Calculated properties

r²SCAN gives MgAuP (space group P63/mmc) an atomic volume of 18 A^3/atom.

GGA-PBEsol gives V5Ge (space group Cmmm, orthorhombic) (-0.75% biaxial strain in the (100) plane) an atomic volume of 13 A^3/atom.

AM05 gives In4AlP3As2 (space group I-4m2, tetragonal) an atomic volume of 26 A^3/atom.

Experiment gives Sr2CoWO6 (P21/c) a volume of 12.39 Å³/atom (diffraction). r²SCAN gives double perovskite Sr2CoWO6 (space group I4/m, tetragonal) an atomic volume of 12 A^3/atom.

GGA-PBEsol gives Ta4SnC2As (space group P-6m2, hexagonal) an atomic volume of 15 A^3/atom.

r²SCAN gives HgB4O7 (space group Cmcm, orthorhombic) an atomic volume of 8 A^3/atom.

PET-OMat-S (machine-learned potential) gives TiCrSb (space group Pnma, orthorhombic) an atomic volume of 17 A^3/atom.

SevenNet-l3i5 (machine-learned potential) predicts that ZrW2AlC2 (space group P63/mmc, hexagonal) has an atomic volume of 13 A^3/atom.

DFT-LDA predicts that Pt2P (space group P4/mmm) has an atomic volume of 15 A^3/atom.

GFN1-xTB (tight binding) predicts that In2Ga3P5 (space group Cm, monoclinic) (-1.2% uniaxial strain along [010]) has an atomic volume of 24 A^3/atom.

MS-PBEl predicts that CoN (space group P63mc, hexagonal) has an atomic volume of 9 A^3/atom.

In the lab, Mg4Ta2O9 (P-3c1) at ambient pressure shows a volume of 10.82 Å³/atom (diffraction). MACE-MPA-0 (machine-learned potential) predicts that corundum-type Mg4Ta2O9 (space group P-3c1) (at 6 GPa) has an atomic volume of 11 A^3/atom.

rev-vdW-DF2 predicts that BaSrZrTiO6 (space group F-43m, cubic) (+1.5% uniaxial strain along [001]) has an atomic volume of 14 A^3/atom.

PET-OMAD-S (machine-learned potential) gives Pb4Mg2Se5Te (space group P-3m1, trigonal) (+2.4% biaxial strain in the (11-20) plane) an atomic volume of 27 A^3/atom.

r²SCAN gives PdAu3Ga6 (space group P3m1) an atomic volume of 18 A^3/atom.

As measured, TiS2 (P-3m1) has a volume of 18.96 Å³/atom (diffraction). SCAN+rVV10 gives 1T-TiS2 an atomic volume of 19 A^3/atom.

r²SCAN predicts that CuGeSiP3 (space group Cm, monoclinic) (-0.75% biaxial strain in the (100) plane) has an atomic volume of 18 A^3/atom.

r2SCAN+rVV10 gives KTaN2 (space group Fd-3m, cubic) an atomic volume of 22 A^3/atom.

GGA-PBEsol predicts that Ba2CoZnO2S2 (space group P3m1) has an atomic volume of 20 A^3/atom.

LAK gives BaCaSbBr (space group R-3m, rhombohedral) an atomic volume of 40 A^3/atom.

r²SCAN predicts that Ca4Ir2NiPtN4 (space group Fmmm, orthorhombic) has an atomic volume of 16 A^3/atom.

GAM gives MgLa2ZrO6 (space group R-3, rhombohedral) (+1% biaxial strain in the (0001) plane) an atomic volume of 14 A^3/atom.

PET-OMAD-S (machine-learned potential) gives InGa3PAs2Sb (space group P1, triclinic) an atomic volume of 25 A^3/atom.

r²SCAN predicts that HfZr2SiC4 (space group P3m1, trigonal) (at 2.5 GPa) has an atomic volume of 15 A^3/atom.